DFT results

- CsNd3Se4 [P6_3/mmc]: r2SCAN+rVV10 ρ 6.12 g cm⁻³, formation energy with respect to competing phases 6 meV/atom, total density of states (TDOS) at EF 0.36 per eV per atom
- Cu2ZnSiSeS3(111) surface [Cm]: r²SCAN specific surface energy 0.55 J/m2
- Bi5Fe2O12 [C2/m], (11-1) surface: r²SCAN valence band maximum below the vacuum level 4.86 eV
- Ag3PS4(101) surface [Pmn2_1]: r2SCAN+rVV10 specific surface energy 0.44 J/m2
- SrBi3Fe3TiO12 [R3]: r2SCAN+U ρ 7.49 g cm⁻³, formation energy with respect to competing phases 17 meV/atom
- TmMn2 [P63/mmc]: r²SCAN bulk modulus 58 GPa
- Gd3As2Te [P-3m1]: r²SCAN Λ at κ_cum/κL = 0.5 (r2SCAN phonon BTE, 300 K) 59.7 nm, proportion of heat-carrying phonon scattering due to four-phonon interactions in an r2SCAN BTE calculation at 300 K 8.7 %
- ZnBe2S3 [Fdd2]: r²SCAN volume per atom 16.0 A^3/atom
- Sr2Al7Ge [P4mm]: r2SCAN with the coupling to phonons Sommerfeld constant γ from r2SCAN 10.94 mJ/(mol K²)
- Y4BiTe3 [Pm-3m]: Eliashberg theory (on r2SCAN's linear response, with PBEsol's spin-orbit correction) clean-limit coherence length (r2SCAN, with any SOC correction) 316 nm, λ × mean-squared phonon energy from r2SCAN (SOC correction included, if any) 75 meV², Allen-Dynes logarithmic average frequency ωln (r2SCAN, any SOC correction included) 9.1 meV
- BaCaMgP2 [P3m1], temperature: 300: r²SCAN largest principal value of the r2SCAN BTE lattice thermal conductivity tensor at 300 K 2.84 W/(m·K), isotopically pure average lattice thermal conductivity at 300 K (r2SCAN, BTE) 2.75 W/(m·K), proportion of heat-carrying phonon scattering due to four-phonon interactions in an r2SCAN BTE calculation at 300 K 5.1 %, Λ at κ_cum/κL = 0.5 (r2SCAN phonon BTE, 300 K) 38.0 nm, lattice thermal conductivity κa at 300 K from r2SCAN BTE calculations 2.84 W/(m·K), lattice thermal conductivity along the b axis at 300 K (BTE, r2SCAN) 2.84 W/(m·K)
- Ga2Ti7O6 [C2/m]: r2SCAN with the coupling to phonons linear specific heat coefficient γel (r2SCAN, incl. any SOC correction) 15.63 mJ/(mol K²)
- PrAgAs2 [Pnma]: linear response in r2SCAN dimensionless e-ph coupling constant 0.19
- ilmenite-type MgGeO3: optB86b-vdW volume per atom 9.9 A^3/atom; vs measured: volume 9.67 Å³/atom (diffraction)
- SmPdCd(11-21) surface [P-62m]: r²SCAN specific surface energy 1.03 J/m2
- infinite-layer SrFeO2(112) surface: r²SCAN (remark: may be polar) specific surface energy 1.48 J/m2
- La6UO12 [R-3]: HSE formation energy from the elements -3.60 eV per atom
- MnFeAs [P-62m]: r2SCAN+DMFT at 600 K with a fixed double counting, paramagnetic, with an assumed rate for phonons DMFT-calculated specific electrical resistance at 600 K 238 μΩ cm, paramagnetic-state thermoelectric power at 600 K from dynamical mean-field theory -6 uV/K
- AgScO2 [P63/mmc]: a model fitted to full electron-phonon transport (PBEsol, on bands fitted to HSE06's) optimised power factor S²σ for hole doping (directional mean, model calibrated on full matrix elements) 12 μW/(cm K²)
- Mg2NbN3 [P2_1/c], temperature: 600, bands: hse06, carriers: holes, doping: 19: r2SCAN's bands fitted to HSE06's (with spin-orbit coupling) bandgap of the input band structure (HSE06 with SOC) 2.29 eV
- BaSi4O9 [P-6c2]: r²SCAN high-frequency dielectric constant ε∞ 2.75, minimum optical phonon frequency at q = 0 78 cm-1, wavenumber of the highest vibrational mode at the Brillouin zone center with TO–LO splitting 1176 cm-1, mean polar phonon frequency 135 cm-1
- ErBiO3(11-20) surface [R3c]: r²SCAN (remark: perhaps lowered by a distortion) specific surface energy 0.95 J/m2
- ordered Cd0.5Zn0.5Te [I-42d]: HSE06+D3 formation energy from the elements -0.50 eV per atom
- PdZnIn [Pnma]: r2SCAN+rVV10, from the Fermi surface mean free-carrier plasma frequency ωpl 6.48 eV